When α-BeBr$_{2}$ is calculated with r²SCAN+D3(BJ), the length of lattice vector a is 5.512 Å, the lattice constant b is 10.40 Å, the unit-cell parameter c is 5.526 Å, the density is 3.540 g/cc and the average nearest-neighbor distance is 2.189 Å. When it is measured, a = 5.569, b = 10.405, c = 5.543 Å (diffraction, on the paper's own axes) and the density is 3.47 g/cm³ (orthorhombic).

We ran PET-OMat-S (machine-learned potential) on V$_{5}$CrFe$_{4}$ (P4/mmm) and found that its E$_{form}$ is -0.14 eV atom⁻¹.

When LiLa$_{2}$FeO$_{6}$ (R-3) (+1.5% [0001] uniaxial strain) is calculated with mBJ (remark: not the ground state), the maximum local spin moment is 2.409 Bohr magnetons.

We ran DFT-r2SCAN on Co2IrNi3Ga2 (P-4m2) (-0.75% biaxial strain in the (001) plane) and found that its out-of-plane strain normal to (001) is 1.022 %.

When Mg$_{2}$HfZrN$_{4}$ (P2/m) is calculated with DFT-r2SCAN, the speed of sound (shear waves, polycrystal) is 4.495 km s⁻¹ and the Debye temperature from elastic constants is 658.4 K.

We ran PET-MAD-S 1.6+D3(BJ) (machine-learned potential) on AgLi2PSe4 (I-42m) and found that its elastic stiffness coefficient c$_{44}$ is 14.78 GPa, its VRH Poisson's ratio is 0.344, its longitudinal wave speed c$_{L}$ in a polycrystal is 3.596 km s⁻¹, its speed of sound (shear waves, polycrystal) is 1.756 km s⁻¹ and its Debye temperature from elastic constants is 207.9 K.

When Si$_{5}$C (Fmmm) is calculated with DFT-r2SCAN, the E$_{form}$ is 0.48 eV atom⁻¹.

We ran DFT-PBEsol on NbRu$_{2}$Al (Pm-3m) and found that its compression modulus is 238 GPa.

When MnRu5Ga4 (P4/mmm) is calculated with BEEF-vdW, the E$_{form}$ is -0.25 eV atom⁻¹.

We ran DFT-PBEsol on Ag$_{2}$CdSnTeS$_{2}$Se (Cm) (+2.4% [010] uniaxial strain, lateral dimensions fixed) and found that its calculated bandgap is 0.00 eV.

We ran DFT-r2SCAN on TiTaNbN3 (P3m1) and found that its length of lattice vector a is 3.054 Å, its unit-cell parameter c is 7.673 Å, its density is 9.745 g/cc, its average nearest-neighbor distance is 2.157 Å, its shortest N nearest-neighbour distance is 2.116 Å and its first-shell N bond distance (max.) is 2.243 Å.

When Sn$_{4}$B$_{2}$TeSe (P-6m2) is calculated with SCAN, the DOS near E$_{F}$ (about ±0.2 eV) is 0.324 states/eV per atom.